How well do first-principles methods describe C9H6F3NOS (P21)?

### Volume
| source | value | notes |
|---|---|---|
| r2SCAN+rVV10 | 10.85 Å³/atom | calculated |
| expt. | 11.78 Å³/atom | 293 K, diffraction |